DFT results

Q: What does PBEsol+DMFT give for tetragonal TiSiC2 in P-4m2, No. 115 (+1.6% uniaxial strain along [100])?
A: The calculated VBM–CBM gap is 0.6 eV.

Q: What does DFT-LDA give for tetragonal Hf-Nb-Cu compound Hf2Nb2Cu in I4/mmm, No. 139?
A: The calculated VBM–CBM gap is 0.0 eV.

Task: estimate the BLYP result for Y4Te3S4 in C2/m (+1.2% shear strain between [100] and [010]).
Answer: calculated VBM–CBM gap 1.5 eV

Q: What does DFT (r2SCAN) give for TlCu3S2 in P-3m1 (on the lattice of KCu3S2)?
A: The calculated VBM–CBM gap is 1.0 eV.

Task: estimate the DD-RSH-CAM result for tetragonal Sn4GeTe5 in I4, No. 79.
Answer: calculated VBM–CBM gap 0.5 eV

Task: estimate the hybrid DFT (HSE06) result for tetragonal Zr-Pt-Ag-Au compound Zr8Pt2AgAu in I4/mmm, No. 139 (-2.4% biaxial strain in the (100) plane, other dimensions held).
Answer: calculated VBM–CBM gap 0.0 eV

Q: What does DD-RSH-CAM give for LiK3S2 in P-4m2?
A: The calculated VBM–CBM gap is 4.5 eV.

Q: What does DD-RSH-CAM give for Mg2ZnC3N6 in C2/m?
A: The calculated VBM–CBM gap is 5.7 eV.

Task: estimate the PBEsol+D3 result for rhombohedral K-Mg-Bi compound KMg4Bi3 in R-3m, No. 166.
Answer: calculated VBM–CBM gap 0.0 eV

Q: What does vdW-DF3-opt1 give for LaAlSn in P-6m2?
A: The calculated VBM–CBM gap is 0.0 eV.

Q: What does TASK give for trigonal W2Nb2SSe7 in P3m1, No. 156?
A: The calculated VBM–CBM gap is 0.0 eV.

Q: What does DFT (PBEsol) give for tetragonal Al-Mo compound AlMo7 in P4/mmm, No. 123?
A: The calculated VBM–CBM gap is 0.0 eV.

Task: estimate the r²SCAN-L result for trigonal TlZnRhI6 (thallium zinc rhodium iodide) in P312, No. 149.
Answer: calculated VBM–CBM gap 1.2 eV

Task: estimate the revTPSS result for tetragonal GaAl3N4 (gallium aluminum nitride) in P-4m2, No. 115.
Answer: calculated VBM–CBM gap 3.1 eV
In the lab, Al0.75Ga0.25N (alloy, wurtzite, P63mc) shows a band gap of 5.25 eV (film, 300 K, deep-UV photoluminescence).

Task: estimate the revPBE0 result for orthorhombic Pb4SnS3Te2 in Imm2, No. 44.
Answer: calculated VBM–CBM gap 1.4 eV

Task: estimate the r²SCAN+D3(BJ) result for HgGaBr4 in P-1 (at 3 GPa).
Answer: calculated VBM–CBM gap 2.7 eV

Task: estimate the evGW@r²SCAN result for CuScTe2 in R3m.
Answer: calculated VBM–CBM gap 1.2 eV

Task: estimate the hybrid DFT (HSE06) result for tetragonal Nb-Pt-Cu compound NbPt2Cu in P4/mmm, No. 123.
Answer: calculated VBM–CBM gap 0.0 eV

Q: What does hybrid DFT (HSE06) give for tetragonal Zn-In-Al compound ZnInAl in P4/nmm, No. 129?
A: The calculated VBM–CBM gap is 0.0 eV.

Q: What does hybrid DFT (HSE06) give for rhombohedral In3AlSe6 (indium aluminum selenide) in R3, No. 146 (on the lattice of In3AlS6)?
A: The calculated VBM–CBM gap is 1.7 eV.

Q: What does HSE06+D3(BJ) give for rhombohedral Pt3S4O2 in R3, No. 146?
A: The calculated VBM–CBM gap is 1.7 eV.

Q: What does hybrid DFT (HSE06) give for tetragonal K2TlTaSe4 (potassium thallium tantalum selenide) in I-42m, No. 121 (-1.2% biaxial strain in the (001) plane)?
A: The calculated VBM–CBM gap is 2.9 eV.

Q: What does r²SCAN+SOC give for rhombohedral CuTe (copper telluride) in R3m, No. 160?
A: The calculated VBM–CBM gap is 0.0 eV.

Task: estimate the WC result for orthorhombic K2Li4BiSb (potassium lithium bismuth antimonide) in Pmm2, No. 25 (-1.5% uniaxial strain along [001]).
Answer: calculated VBM–CBM gap 0.6 eV